At the r2SCAN+rVV10 level, GaSb3STe5 [R3m, #160] (at 4 GPa) (remark: without LO-TO splitting) shows a top zone-centre optical mode of 228 cm⁻¹.

At the Stillinger-Weber (force field) level, Zn3Hg3S2Te4 [P3m1, #156] shows a K_0 of 56 GPa.

According to DFT-PBEsol, ordered W0.5Mo0.5Si2 [P4/mmm, #123] has a room-temperature resistivity of 13.6 micro-ohm cm.

At the HSE06+D3(BJ) level, VSnS4 [R3m, #160] shows a calculated energy gap of 0.00 eV.

At the DFT-PBEsol level, Hf3ZrMo6Cr2 [R3m] shows a K_0 of 207 GPa.

According to DFT (LDA), ordered As2Se1.5Te1.5 [Cm, #8] has a calculated energy gap of 0.24 eV. Measurements on As2Se1.5Te1.5 (alloy, amorphous) find an optical gap of 0.94 eV (optical absorption edge).

At the DFT-PBEsol level, Al2GaN3 [Imm2, #44] (at 12 GPa) shows a calculated minimum direct band gap of 3.336 eV. Experimentally, Al2GaN3 (alloy, P63mc) has a band gap of 4.87 eV (film, optical transmittance and reflectance).

According to DFT-PBEsol, InAg3Sr2 [Cm, #8] (at 3 GPa) has a calculated energy gap of 0.00 eV.